Simulation summary

orthorhombic AlB₃Sb₄ [Imm2, No. 44] | PBE+D3(BJ) | mean atomic volume: 23 Å3/atom
trigonal NbWS₂Se₂ [P3m1, No. 156] | rev-vdW-DF2 | mean atomic volume: 20 Å3/atom
cubic CaVO₃ [Pm3̄m, No. 221] | GGA-PBEsol | mean atomic volume: 11 Å3/atom
monoclinic Hf₆C₅ [C2/m, No. 12] | SevenNet-0 (machine-learned potential) | mean atomic volume: 14 Å3/atom
hexagonal CaCdZn₁₀ [P6/mmm, No. 191], +3.6% strain applied along the [112̄0] axis | r²SCAN | mean atomic volume: 17 Å3/atom
tetragonal Ti₂CN [P4/mmm, No. 123], at 6 GPa | SevenNet-0 (machine-learned potential) | mean atomic volume: 10 Å3/atom
tetragonal MgCr₂O₄ [I4₁/amd, No. 141] | PET-OMat-S+D3(BJ) (machine-learned potential) (remark: doubtful) | mean atomic volume: 11 Å3/atom; vs experimental value: volume 10.31 Å³/atom (diffraction)
trigonal Pb₂CGe [P3m1, No. 156] | GGA-PBEsol | mean atomic volume: 25 Å3/atom
SrAl2ZrO6 [I-42m] | MACE-MPA-0+D3(BJ) (machine-learned potential) | mean atomic volume: 10 Å3/atom
PdNiGeSi [Pmc21], -1.2% uniaxial strain along [100] | PET-OMat-S (machine-learned potential) | mean atomic volume: 14 Å3/atom
hexagonal Li₂Fe₃TeO₈ [P6₃mc, No. 186], ε_biax = +4.5% in the (0001) plane | GGA-PBE | mean atomic volume: 11 Å3/atom
KAgBrI [R3m], at 1.5 GPa | GGA-PBE | mean atomic volume: 32 Å3/atom